Calculated properties

1. FeB-type hafnium monosilicide(100) surface, 13.6 Å slab: DFT (LDA) electronic density of states near the Fermi level (within about 0.2 eV) 0.478 states/eV per atom
2. IrRhAl2 (space group P4/mmm), (110) surface, 10.5 Å film: DFT (LDA) electronic density of states near the Fermi level (within about 0.2 eV) 0.382 states/eV per atom
3. Si2CGe (space group Pmn21): DFT (r2SCAN) electronic density of states near the Fermi level (within about 0.2 eV) 0.112 states/eV per atom
4. fcc nickel: DFT (LDA) electronic density of states near the Fermi level (within about 0.2 eV) 1.776 states/eV per atom, mean Fermi speed 2.721 10⁵ m/s, spin polarization near the Fermi level -79.71 %, maximum site-projected spin moment 0.643 μ_B [expt.: ordered moment 0.6 μB (for Ni, reduced to saturation at 0 K)]
5. As1 B1 Ga2 Sb2(100) surface (space group Imm2, No. 44), 5.9 Å slab: DFT (PBEsol) electronic density of states near the Fermi level (within about 0.2 eV) 0.235 states/eV per atom
6. Ca2N (calcium subnitride), (11-20) thin film, slab thickness of about 9 Å: DFT (PBEsol) electronic density of states near the Fermi level (within about 0.2 eV) 0.338 states/eV per atom
7. CuO (space group P42/mmc), (101) surface, 7.6 Å film: LDA+U electronic density of states near the Fermi level (within about 0.2 eV) 0.628 states/eV per atom
8. Mo2 Re1 S6 (space group Cm, No. 8), free-standing 2D crystal, 1 monolayer: DFT (LDA) electronic density of states near the Fermi level (within about 0.2 eV) 0.492 states/eV per atom
9. Pt2 Si3(0001) surface (space group P6_3/mmc, No. 194), 6.0 Å slab: DFT (PBE) (remark: doubtful) electronic density of states near the Fermi level (within about 0.2 eV) 0.363 states/eV per atom
10. RuRhAl2 (space group P4/mmm): DFT (r2SCAN) electronic density of states near the Fermi level (within about 0.2 eV) 0.359 states/eV per atom, mean Fermi speed 6.164 10⁵ m/s
11. Hf2 Lu1 Zr1(11-20) surface (space group P-6m2, No. 187), 9.7 Å slab: DFT (PBE) electronic density of states near the Fermi level (within about 0.2 eV) 1.089 states/eV per atom
12. Au1 Cu1(11-20) surface (space group P-6m2, No. 187), 4.3 Å slab: DFT (PBE) (remark: doubtful) electronic density of states near the Fermi level (within about 0.2 eV) 0.247 states/eV per atom
13. rock-salt indium mononitride(110) surface, 9.8 Å slab: DFT (PBEsol) electronic density of states near the Fermi level (within about 0.2 eV) 0.146 states/eV per atom
14. MoReS4 (space group Cm), sheet, 2 layers: PBE+D3(BJ) electronic density of states near the Fermi level (within about 0.2 eV) 0.469 states/eV per atom
15. La1 Ni1 Zn1(10-10) surface (space group P-62m, No. 189), 12.3 Å slab: r2SCAN+rVV10 electronic density of states near the Fermi level (within about 0.2 eV) 0.765 states/eV per atom
16. Co1 Ni1 Si2 (space group Pmm2, No. 25): DFT (LDA) electronic density of states near the Fermi level (within about 0.2 eV) 0.405 states/eV per atom, mean Fermi speed 3.648 10⁵ m/s, spin polarization near the Fermi level -19.71 %, maximum site-projected spin moment 0.281 μ_B